r2SCAN predicts that InSc2Al4N7 in R3m (-1% isotropic strain within the (0001) plane) has a harmonic average of the effective mass of holes over crystal directions of 0.760 mₑ, a strain energy per atom of 3.080 meV atom⁻¹ and a mean in-plane stress σ∥ (positive = tensile) of -3.852 GPa. PBEsol predicts that Mn3Co2PtNi2 in Fmm2 (remark: doubtful) has a unit cell dimension a of 7.052 angstrom, a lattice parameter b of 7.119 angstrom, a c of 7.301 angstrom, a theoretical density of 10.78 g/cm3, a mean nearest-neighbor separation of 2.474 angstrom and a minimum distance from Pt to its nearest neighbors of 2.506 angstrom. SevenNet-0 (machine-learned potential) predicts that AuAlSe2 in R3m has a lowest zone-center optical phonon frequency (negative if imaginary) of 30.15 1/cm. PBEsol predicts that AgBi2S3Cl in P21/m (biaxially strained by +2% in the (001) plane, cell otherwise fixed) has a theoretical bandgap energy of 0.52 eV. r²SCAN+rVV10 predicts that C2H5N3O3 in Cc (at 4 GPa) has an average volume per atom of 7.1 Å^3/atom. Experiment gives C2H5N3O3 (Cc) at ambient pressure a volume of 8.42 Å³/atom (77 K, diffraction). PBEsol predicts that MnCoP in P-62m (remark: without LO-TO splitting) has a highest phonon wavenumber at q = 0 (without LO–TO splitting) of 436 1/cm. PBEsol predicts that In3GaAsSb3 in Pm has a ΔHf of -0.10 eV/atom. rev-vdW-DF2 gives CdClI in P21/m (+3.6% uniaxial strain along [001], other dimensions held) a theoretical bandgap energy of 2.04 eV. PBEsol gives CaMg2Ir in Cmcm (+0.5% isotropic strain within the (001) plane) an average volume per atom of 21.7 Å^3/atom. HSE06 predicts that MgHF in Ima2 has an energy difference ΔE with respect to the Pmn21 ordered configuration of 1.133 meV atom⁻¹. r2SCAN predicts that C4H7BrINTe2 in Cc has a harmonic average of the effective mass of holes over crystal directions of 2.197 mₑ. HSE06 gives In6Al2O in Fm-3m a D(E) averaged from about 0.2 eV below to about 0.2 eV above EF of 0.368 states/eV per atom. HSE06+BSE gives BiAsO4 in I41/amd a reflectance (589 nm) of 15.55 % and a n at 589 nm of 2.302. In the lab, BiAsO4 (tetrarooseveltite, scheelite type, I41/a) shows a refractive index of 2.2 (at 589 nm, mean index). optB86b-vdW gives C22H2F10O2Se3 in P-1 (remark: doubtful) a conduction-band effective mass of 7.78 mₑ. HSE06 gives Na6CrFeSi2C2O14 in Pm (+0.75% shear strain between [010] and [100]) (remark: not the ground state) a theoretical bandgap energy of 3.67 eV. r2SCAN predicts that Ga3As2Se in P-3m1 has a theoretical density of 6.274 g/cm3, a mean nearest-neighbor separation of 2.646 angstrom, a unit cell dimension a of 3.781 angstrom, a c of 9.360 angstrom and an avg. NN distance at the Ga site (6 neighbors) of 2.685 angstrom. LDA gives AgSn5Sb4 in I4/mmm (remark: doubtful: it includes the strain energy of another functional's geometry) a ΔHf of 0.05 eV/atom. rigid-ion Morse (force field) gives Ba2ZnO3 in Immm (-1% uniaxial strain along [100]) a strain energy per atom of 0.446 meV atom⁻¹ and a uniaxial stress (+ tensile, − compressive) of -0.823 GPa. PET-OMat-S+D3(BJ) (machine-learned potential) gives MgCu2TiTe4 in I-42m an average volume per atom of 27.9 Å^3/atom. r²SCAN-L gives NaLaNiCuAs2 in P-6m2 (-0.8% isotropic strain within the (0001) plane) a D(E) averaged from about 0.4 eV below to about 0.4 eV above EF of 0.510 states/eV per atom. r2SCAN predicts that NiZrGeAs in P4/nmm (at 4 GPa) has a D(E) averaged from about 0.2 eV below to about 0.2 eV above EF of 0.573 states/eV per atom, a spin polarization around the Fermi energy of -58.27 % and a largest on-site spin moment of 0.294 μ_B. vdW-DF3-opt1 predicts that Pt3Cu2 in R-3m has a D(E) averaged from about 0.2 eV below to about 0.2 eV above EF of 0.825 states/eV per atom. PBEsol predicts that NiPd4Se in C2/m (at the lattice parameters of Pd4PtSe) has a D(E) averaged from about 0.2 eV below to about 0.2 eV above EF of 0.951 states/eV per atom. PBEsol predicts that LiO8 in Cm has a D(E) averaged from about 0.2 eV below to about 0.2 eV above EF of 0.287 states/eV per atom.